Computed values

| Compound | Symmetry | System | measured | Theory | Remark | Result |
|---|---|---|---|---|---|---|
| Ti2FeCo2 | Immm | +2% uniaxial strain along [001] | - | DFT-r2SCAN | doubtful | D(E) averaged from about 0.2 eV below to about 0.2 eV above EF 0.912 states/eV per atom; spin polarisation of the electronic states near the Fermi level -15.96 %; maximum local spin moment 2.548 μB |
| WNb3S7Te | Pm | +2.4% biaxial strain in (001), no Poisson relaxation | - | v2-sregTM | - | computed E_gap 0.00 eV |
| Lu3Zn4Si2 | P-62m | - | - | DFT-HSE06 | - | ΔHf -0.58 eV per atom |
| Hf2Mo2C3 | R-3m | - | - | PET-OMat-S (machine-learned potential) | without LO-TO splitting | highest optical phonon frequency at Γ 611 cm⁻¹ |
| Sr2Pd3AuBi4 | P-4m2 | - | - | DFT (LDA) | - | D(E) averaged from about 0.2 eV below to about 0.2 eV above EF 0.427 states/eV per atom |
| Ag2CdSiS3Te | Cm | - | - | DFT-HSE06 | - | ΔHf -0.46 eV per atom |
| NaSbO3 | Cmcm | -1% uniaxial strain along [010] | unstrained NaSbO3 (R-3): volume 12.92 Å³/atom (diffraction) | DFT-PBEsol | - | mean atomic volume 11.5 Å^3/atom |
| HfTa4MoSi4 | P4/m | - | - | MACE-MPA-0 (machine-learned potential) | - | lowest zone-center optical phonon frequency (negative if imaginary) 89.62 cm⁻¹ |